Calculated properties

Formula & Symmetry & System & Theory & Remark & Result & measured \\
\hline
In2PAs & I-42d & - & DFT (PBEsol) & - & cell volume per atom 26.8 A^3/atom & - \\
Ag$_{2}$NaSb & #225 & - & SevenNet-l3i5 (machine-learned potential) & without LO-TO splitting & highest-frequency Γ mode without LO–TO splitting 163 1/cm & - \\
magnesium diboride & #191 & in the LuB$_{2}$ lattice & DFT (PBEsol) & - & mean nearest-neighbor separation 2.106 Å; Mg-site bond length averaged over the 12 nearest neighbours 2.605 Å & - \\
ZnCa$_{2}$N$_{2}$ & #139 & - & PBEsol+D3 & - & enthalpy of formation -1.07 eV/atom & formation enthalpy = -379 kJ/mol, or -0.785 eV/atom (298 K, calorimetry) \\
Al$_{2}$CaC$_{2}$ & #164 & - & DFT (PBEsol) & - & bulk modulus 130 GPa & - \\
rock-salt sodium fluoride & #225 & under biaxial strain of +0.5% in the (001) plane & WC & - & calculated lowest direct bandgap 6.198 eV & unstrained NaF (NaCl structure, Fm-3m): band gap = 11.6 eV \\
beta′-ZnCu & - & - & DFT (r2SCAN) & - & λ 0.300; mean free path of electrons at 300 K 18.46 nm & - \\
CuBe & #166 & - & PET-OMAD-S (machine-learned potential) & - & bulk modulus 137 GPa & - \\
Li$_{3}$CsF$_{4}$ & #221 & - & DFT (PBE) & - & CBM effective mass 0.63 m_0 & - \\
aluminium & #225 & at 3 gigapascals & DFT (r2SCAN) & - & N(E) within ~0.2 eV of E$_{F}$ 0.346 states/eV per atom; average band velocity magnitude at E$_{F}$ 15.32 10⁵ m/s; orientationally averaged unscreened plasma frequency 12.36 eV; product of resistivity and electron mean free path, averaged over directions 5.390 10⁻¹⁶ Ω m² & Al (Fm-3m) at ambient pressure: plasma energy = 14.9 eV, product of resistivity and mean free path = 7.6 10⁻¹⁶ Ω m² (single crystal, by Fuchs' model, residual resistivity against thickness) \\
W$_{3}$Ta & #221 & in the TaCo$_{3}$ lattice & DFT (PBE) & - & N(E) within ~0.2 eV of E$_{F}$ 0.859 states/eV per atom; average band velocity magnitude at E$_{F}$ 5.414 10⁵ m/s & - \\
Sr4TeS3 & Pm-3m & - & DFT (LDA) & - & optical birefringence (extraordinary minus ordinary) 0.000 & - \\